Calculated properties

DFT (r2SCAN) predicts that GaBP2 (space group P-4m2) (constrained to the GaBAs2 lattice) has a mean nearest-neighbour distance of 2.216 angstrom and an average distance from the P site to its 4 nearest neighbors of 2.275 angstrom.

optB86b-vdW gives W3Se2Te4 (space group P-6m2) (remark: doubtful: it includes the strain energy of another functional's geometry) a ΔHf of -0.2 eV/atom.

optB86b-vdW predicts that dicobalt boride (space group I4/mcm) (uniaxial [110] strain of -0.5%) has a net magnetic moment μ of 0.6 Bohr magnetons per atom. When unstrained Co2B (Al2Cu type, I4/mcm) is measured, the saturation moment per atom is 0.507 μB (bulk magnetic measurements).

rVV10 gives PtZrS4 (space group P2/m) (uniaxial [001] strain of +0.5%) (remark: doubtful) a reciprocal of the direction-averaged inverse hole effective mass of 0.621 m0.

hybrid DFT (HSE06) gives Li4Sr2Ba (space group Immm) (remark: doubtful: it relaxed to a cell whose proportions differ from the given one's by over 8%) a ΔHf of 0.0 eV/atom.

DFT (r2SCAN) predicts that CuInCaS3 (space group Cmcm) (remark: doubtful) has a reciprocal of the direction-averaged inverse hole effective mass of 1.712 m0.

MS1 gives Al3Cu3Ag (space group I4mm) (remark: doubtful: it includes the strain energy of another functional's geometry) a ΔHf of -0.2 eV/atom.

PBEsol+DMFT predicts that MnMg2N3 (space group P-1) (uniaxial [001] strain of -3%) has a long-time d-shell moment in the paramagnet (maximum over sites) of 0.825 μ_B, a max. d-shell μ_inst of 1.950 μ_B and a quasi-particle mass in units of the bare band mass of 2.288.

r2SCAN0 gives Hg2PbS3 (space group Cc) a calculated VBM–CBM gap of 2.5 eV.

hybrid DFT (HSE06) predicts that AlScBr6 (space group Fm-3m) has a calculated smallest direct gap of 2.550 eV.

hybrid DFT (HSE06) predicts that a sheet of hafnium disulfide has a calculated smallest direct gap of 3.014 eV.

AM05 predicts that Pd5PbAs (space group P4/mmm) (-1.6% biaxial strain in the (001) plane) (remark: doubtful) has a density of states within about 0.2 eV of the Fermi energy of 0.368 states/eV per atom.

DFT (r2SCAN) predicts that Sn4Ni3 (space group C2/m) (uniaxial [100] strain of -2.4%) has a maximum distance from Sn to its first-shell neighbors of 2.916 angstrom and an average transverse strain of 0.646 %.

hybrid DFT (HSE06) predicts that Sn2Ir2Mg (space group P4/nmm) has a cell volume per atom of 20 Å³/atom.

DFT (PBEsol) gives ordered Hf0.5Ti0.5O2 (space group Cmmm) (constrained to the HfGeO4 lattice) a bulk modulus B0 of 271 GPa. In the lab, Hf0.5Ti0.5O2 (columbite-type (alpha-PbO2), disordered cations, Pbcn) shows a bulk modulus of 147 GPa (ceramic, 300 K, high-pressure x-ray diffraction).

r2SCAN+D3(BJ) predicts that PtTe (space group R-3m) (under +0.75% shear between [11-20] and [1-100]) has a mean nearest-neighbour distance of 2.596 angstrom, a shortest bond length from Te to its first coordination sphere of 2.596 angstrom and a maximum distance from Te to its first-shell neighbors of 2.597 angstrom.